{"formula": "GaIn3P3As", "sg": "Amm2", "xc": "PBEsol", "volume [Å³/atom]": 24.6}
{"formula": "strontium titanium iron oxide (Sr2TiFeO6)", "sg": "Fm-3m", "xc": "AM05", "remark": "doubtful", "volume [Å³/atom]": 11.1}
{"formula": "cadmium zinc sulfide (Cd3ZnS4)", "sg": "Cmmm", "xc": "PBEsol", "volume [Å³/atom]": 19.0}
{"formula": "wurtzite MnO", "sg": "P63mc", "case": "no spin", "xc": "PBEsol", "volume [Å³/atom]": 8.7, "experiment": "MnO (P63mc): volume 13.26 Å³/atom (diffraction)"}
{"formula": "tantalum titanium silicide (Ta3TiSi4)", "sg": "Pm-3m", "xc": "PET-OMat-S (machine-learned potential)", "volume [Å³/atom]": 17.0}
{"formula": "TlAlPt4P3I3", "sg": "P3m1", "xc": "PBE", "remark": "doubtful: it relaxed to a cell whose proportions differ from the given one's by over 8%", "volume [Å³/atom]": 24.0}
{"formula": "lanthanum iron aluminum oxide (La2FeAlO6)", "sg": "P4/mmm", "case": "at 12 GPa", "xc": "revTPSS", "volume [Å³/atom]": 10.5}
{"formula": "α-B", "xc": "r2SCAN", "volume [Å³/atom]": 7.2, "experiment": "volume 7.32 Å³/atom (diffraction)"}
{"formula": "Ga2InB2P5", "sg": "I-4m2", "case": "-0.5% biaxial strain in the (001) plane", "xc": "PBEsol", "volume [Å³/atom]": 17.1}
{"formula": "SnCdSSe", "sg": "Pmm2", "xc": "PBE", "volume [Å³/atom]": 25.2}
{"formula": "Ga4GeSe8", "sg": "C2/m", "xc": "PBE+D3(BJ)", "volume [Å³/atom]": 25.2}
{"formula": "intermetallic FePtPdNi", "sg": "Pmmm", "xc": "PBE", "volume [Å³/atom]": 13.7}
{"formula": "indium gallium aluminum sulfide (InGaAl2S6)", "sg": "R3", "xc": "MACE-MPA-0+D3(BJ) (machine-learned potential)", "volume [Å³/atom]": 18.5}
{"formula": "hafnium vanadium oxide (Hf3VO8)", "sg": "Amm2", "xc": "MACE-MPA-0 (machine-learned potential)", "volume [Å³/atom]": 11.0}
{"formula": "Sr2ZnWO6", "sg": "Fm-3m", "xc": "PBEsol", "volume [Å³/atom]": 12.5, "experiment": "volume 12.59 Å³/atom (diffraction)"}
{"formula": "indium gallium antimonide (InGa2Sb3)", "sg": "P3m1", "xc": "PBE", "volume [Å³/atom]": 32.1}